Compound  Symmetry  System  Functional  Result  experimental value
tetragonal KLaO6Sn2  P4/mmm  -  DFT (PBEsol)  mean electron mass 0.21 m_e  -
orthorhombic C  Fmmm  uniaxial strain ε = -1% along [100]  GFN1-xTB (tight binding)  lowest optical phonon at the zone centre (negative if imaginary) 759.5 cm⁻¹  -
tetragonal Al2N5Sc3  I4/mmm  -  DFT (PBEsol)  volume 10.1 Å³/atom  -
monoclinic CdMg4O5  Cm  -  DFT (PBEsol)  mean distance from the Mg site to its 4 nearest neighbours 1.982 Å  -
rhombohedral AuCoIn4  R-3m  -  DFT (PBE)  density of states within about 0.2 eV of the Fermi level 0.601 states/eV per atom  -
TaNb3As2Sb2  Cm  -  PET-OMat-S (machine-learned potential)  lowest optical phonon at the zone centre (negative if imaginary) 89.77 cm⁻¹  -
trigonal S2V  P-3m1  -  PBE+D3(BJ)  density 3.988 g/cm³; mean distance to the nearest neighbour 2.332 Å; lattice constant a 3.138 Å; lattice constant c 5.616 Å; mean distance from the V site to its 6 nearest neighbours 2.332 Å  a = 3.23 Å
orthorhombic Si8VW3  Immm  -  PET-OMat-S (machine-learned potential)  energy of formation -0.36 eV/atom  -